Simulation summary

Task: estimate the HSE06 result for KNaSrCaCl6 [R3].
Answer: theoretical band gap 6.72 eV

Q: What does LDA give for MnGaSbS [R3m] (remark: not the ground state)?
A: The theoretical band gap is 0.00 eV.

Task: estimate the r2SCAN result for Cu7Sn3 [C2/m] (-1.5% uniaxial strain along [001]).
Answer: distance from tin to the furthest atom in its first coordination sphere 3.102 angstrom and avg. transverse strain εT 0.676 %

Task: estimate the WC result for L12 Ni3Sn.
Answer: density of electronic states g(E) within roughly 0.2 eV on either side of the Fermi level 0.709 states/eV per atom, average Fermi velocity 1.393 10⁵ m/s, GH 87.73 GPa, Hill Young's modulus EH 228.0 GPa, elastic stiffness constant C11 271.1 GPa and elastic stiffness constant C12 148.3 GPa

Task: estimate the PBEsol result for PbZnSTe [I-4m2].
Answer: average volume per atom 25.1 Å3/atom

Q: What does PBEsol+U give for CmS2 [Fm-3m]?
A: The net magnetization is 2.10 μB per atom.

Task: estimate the r2SCAN result for HfIrSi5 [P4/mmm].
Answer: average volume per atom 15.4 Å3/atom

Q: What does r2SCAN give for Ti4Ru5Al [P4/mmm]?
A: The average volume per atom is 14.2 Å3/atom.

Q: What does r2SCAN give for LiMnPO [Pmma]?
A: The lattice parameter a is 5.528 angstrom, the lattice parameter b is 3.078 angstrom, the c-axis length is 6.213 angstrom, the ρ_calc is 3.420 g/cm^3 and the average nearest-neighbour interatomic distance is 2.008 angstrom.

Task: estimate the GLLB-SC result for BAl3P4 [Amm2].
Answer: directionally averaged hole effective mass (harmonic mean) 0.366 m_0

Q: What does HISS give for Zr2Nb2B3 [C2/m]?
A: The density of electronic states g(E) within roughly 0.2 eV on either side of the Fermi level is 0.309 states/eV per atom.

Task: estimate the PBEsol result for Co3GaAl2In [C2/m] (-1.5% biaxial strain in the (001) plane).
Answer: lattice parameter a 5.702 angstrom, lattice parameter b 8.129 angstrom, c-axis length 4.899 angstrom, ρ_calc 7.295 g/cm^3, average nearest-neighbour interatomic distance 2.454 angstrom and shortest Ga nearest-neighbour distance 2.449 angstrom

Task: estimate the PBEsol result for Co4Ni3Cu [P2/m].
Answer: net magnetization 1.03 μB per atom

Q: What does HSE06 give for CaLaMg4Cu4 [P-1]?
A: The theoretical band gap is 0.00 eV.

Q: What does r2SCAN give for TiPdGe [Pnma] (-0.5% biaxial strain in the (100) plane)?
A: The lattice parameter a is 6.434 angstrom, the lattice parameter b is 3.826 angstrom, the c-axis length is 7.517 angstrom, the ρ_calc is 8.146 g/cm^3, the average nearest-neighbour interatomic distance is 2.517 angstrom and the shortest Ge nearest-neighbour distance is 2.449 angstrom.
Measurements on TiPdGe (Pnma) find a = 6.371, b = 3.857, c = 7.537 Å (X-ray diffraction, on the paper's own axes).

Task: estimate the PBEsol result for Ru2GeSi [P21] (-1.2% biaxial strain in the (010) plane) (remark: doubtful: the gap is so narrow that the bands may be crossed or inverted).
Answer: theoretical band gap 0.08 eV
Measurements on unstrained RuSi0.5Ge0.5 (alloy, P213) find a band gap of 0.2 eV (electrical transport).